Simulation summary

| formula | space group | system | method | remark | result | measured |
|---|---|---|---|---|---|---|
| Ba₂CaPbS₄ | P2/m, monoclinic | - | DFT-LDA | doubtful | electron effective mass m* 0.45 m_e | - |
| K2NiF4-type Sr₂TiO₄ | - | biaxial ε_∥ = +1%, (110) plane | SCAN+rVV10 | - | average volume per atom 13.7 Å³ per atom | unstrained Sr2TiO4 (I4/mmm): volume 13.58 Å³/atom (diffraction) |
| SrCaOTe | P6₃mc, hexagonal | - | r2SCAN+D3(BJ)-ATM | - | directionally averaged hole effective mass (harmonic mean) 0.741 m_e | - |
| Fe₃Ti₂Si | P-3m1, trigonal | - | r2SCAN meta-GGA | - | average volume per atom 11.7 Å³ per atom | - |